DFT results

trigonal Ge2Si in P3m1 by PET-OMat-S (machine-learned potential) -> C44 43.86 GPa
Sr3Hf2NbO9 in P4/mmm by MACE-MPA-0 (machine-learned potential) -> C44 68.81 GPa, polycrystalline Poisson's ratio ν (Hill average) 0.271, longitudinal sound speed in the polycrystalline material 6.466 km s⁻¹, polycrystalline transverse sound velocity 3.625 km s⁻¹, Debye characteristic temperature from elastic data 498.3 K
tetragonal Ba2ZrPbO6 in P4/mmm by SevenNet-0 (machine-learned potential) -> C44 63.63 GPa, polycrystalline Poisson's ratio ν (Hill average) 0.251, longitudinal sound speed in the polycrystalline material 5.550 km s⁻¹, polycrystalline transverse sound velocity 3.201 km s⁻¹, Debye characteristic temperature from elastic data 420.8 K
B2 ruthenium aluminide by DFT-PBE -> C44 123.4 GPa, polycrystalline Poisson's ratio ν (Hill average) 0.275, longitudinal sound speed in the polycrystalline material 6.609 km s⁻¹, polycrystalline transverse sound velocity 3.684 km s⁻¹, Debye characteristic temperature from elastic data 511.1 K; vs observed: Poisson's ratio 0.28 (polycrystal, experimental column of Table 8)
trigonal HfSSe in P3m1 by PET-MAD-S 1.6+D3(BJ) (machine-learned potential) -> C44 9.63 GPa
trigonal Sc2AlGaP4 in P3m1 by MACE-MPA-0 (machine-learned potential) -> C44 14.29 GPa, polycrystalline Poisson's ratio ν (Hill average) 0.358, longitudinal sound speed in the polycrystalline material 5.884 km s⁻¹, polycrystalline transverse sound velocity 2.769 km s⁻¹, Debye characteristic temperature from elastic data 323.5 K
rhombohedral bismuth(III) sulfide in R-3m by MACE-MPA-0+D3(BJ) (machine-learned potential) -> C44 16.31 GPa, polycrystalline Poisson's ratio ν (Hill average) 0.256
tetragonal NaCs3BrICl2 in P4/mmm by PET-OMat-S (machine-learned potential) -> C44 3.96 GPa
C3Si3N8 in R3 by PET-OMat-S+D3(BJ) (machine-learned potential) -> C44 126.5 GPa
Ta4NbN5 in P-6m2 by PET-MAD-S 1.6 (machine-learned potential) -> C44 208.0 GPa, polycrystalline Poisson's ratio ν (Hill average) 0.177, longitudinal sound speed in the polycrystalline material 6.419 km s⁻¹, polycrystalline transverse sound velocity 4.020 km s⁻¹, Debye characteristic temperature from elastic data 597.0 K
rhombohedral MgZn4S4Se in R3m by MACE-MPA-0 (machine-learned potential) -> C44 23.20 GPa, polycrystalline Poisson's ratio ν (Hill average) 0.311, longitudinal sound speed in the polycrystalline material 5.135 km s⁻¹, polycrystalline transverse sound velocity 2.691 km s⁻¹, Debye characteristic temperature from elastic data 322.1 K
cubic ruthenium metal in Fm-3m by DFT-r2SCAN -> C44 268.6 GPa, polycrystalline Poisson's ratio ν (Hill average) 0.247, longitudinal sound speed in the polycrystalline material 6.981 km s⁻¹, polycrystalline transverse sound velocity 4.047 km s⁻¹, Debye characteristic temperature from elastic data 560.9 K; vs observed: Ru (P63/mmc): transverse speed of sound 3668 m/s (polycrystal, 293 K), Debye temperature 600 K (0 K); Ru (hcp, P63/mmc): Poisson's ratio 0.25, longitudinal speed of sound 6530 m/s, or 6.53 km/s (293 K)